First-principles data

| crystal | symmetry | system | method | remark | volume [Å^3/atom] | experiment |
|---|---|---|---|---|---|---|
| MgInAlSe4 | I-4 | - | DFT-HSE06 | - | 27.5 | - |
| Mg8Pt4Pd2ZnAu | P2/m | - | DFT-r2SCAN | - | 15.9 | - |
| Sb2Ga2SSe5 | Cm | under uniaxial strain of -1.5% in the [001] direction | PET-MAD-S 1.6+D3(BJ) (machine-learned potential) | - | 23.9 | - |
| ScRhSnAl4 | P4/mmm | - | PET-OMat-S (machine-learned potential) | - | 18.2 | - |
| Y6WO12 | R-3 | +1% uniaxial strain along [0001] | DFT-HSE06 | - | 13.5 | unstrained Y6WO12 (R-3): volume 13.48 Å³/atom (diffraction) |
| AgZn5 | Cmmm | (001) in-plane biaxial strain of +2.4% | DFT-PBEsol | - | 14.5 | - |
| MgRuCuZn | Pmmm | (001) in-plane biaxial strain of +1.2% | PET-MAD-S 1.6 (machine-learned potential) | - | 13.8 | - |
| ordered Cd0.6Hg0.4Se | R3m | - | SevenNet-l3i5 (machine-learned potential) | - | 30.3 | - |
| Sn4SiGe3 | R3m | +0.75% uniaxial strain along [0001] | GFN1-xTB (tight binding) | - | 28.3 | - |
| PbFe4As10O22 | P-1 | -0.5% biaxial strain in the (001) plane | rVV10 | not the ground state | 15.1 | unstrained PbFe4As10O22 (P-1): volume 15.02 Å³/atom (diffraction) |
| RhCo3O | Pm-3m | - | DFT-r2SCAN | - | 11.3 | - |
| RuPd4IrSi3 | Amm2 | - | DFT-r2SCAN | - | 14.1 | - |
| C5H13N3O3 | P-1 | -1% biaxial strain in the (001) plane | PET-OMat-S+D3(BJ) (machine-learned potential) | - | 8.8 | unstrained C5H13N3O3 (P-1): volume 9.02 Å³/atom (120 K, diffraction) |
| Ga8N4As3Sb | P3m1 | - | DFT-PBEsol | - | 17.2 | - |
| Hf2Co4MgZn | Amm2 | - | DFT-PBEsol | - | 13.5 | - |
| ordered PbGe0.75Sn0.25 | Cmm2 | - | MACE-MPA-0 (machine-learned potential) | doubtful: it relaxed to a cell whose proportions differ from the given one's by over 8% | 34.0 | - |
| Hf5SSe5Te4 | P3m1 | - | rev-vdW-DF2 | - | 26.5 | - |
| Nb2Fe3Co | P63/mmc | - | MACE-MPA-0 (machine-learned potential) | - | 13.2 | - |
| Sr2PdLiAs2 | P-6m2 | under uniaxial strain of -0.5% in the [010] direction | PET-MAD-S 1.6 (machine-learned potential) | - | 23.6 | - |
| RhCuO3 | C2/m | - | CHGNet 0.3.0 (machine-learned potential) | - | 11.4 | - |
| CaV2O6 | C2/m | - | DFT-HSE06 | - | 15.2 | - |
| MoTaS4 | P-6m2 | - | r2SCAN+rVV10 | - | 18.8 | - |
| BaPbNCl | Pmm2 | - | r2SCAN+rVV10 | - | 26.7 | - |
| SrMnSb | P4/nmm | P = 4.5 GPa | DFT (LDA) | - | 23.0 | - |
| SiS2 | C2 | - | DFT-HSE06 | - | 27.8 | SiS2 (I-42d): volume 21.34 Å³/atom (diffraction) |
| Ti2Cr2N3 | I4/mmm | - | DFT-PBEsol | - | 9.4 | - |
| AuBiO2 | P21/m | - | PBEsol+U+D3 | - | 17.0 | - |
| Hf3ZrS7Se | P3m1 | - | PET-OMat-S+D3(BJ) (machine-learned potential) | - | 21.9 | - |
| MgTi4N5 | Immm | - | DFT-r2SCAN | - | 9.5 | - |
| Hf4TiV | Amm2 | - | DFT-r2SCAN | - | 20.4 | - |
| CsHgNO3Cl2 | P63/mmc | - | MACE-MPA-0 (machine-learned potential) | - | 23.0 | - |
| Kr | P63/mmc | - | HSE06+D3 | doubtful: the differences between the cells may be largely numerical noise or rounding | 55.6 | - |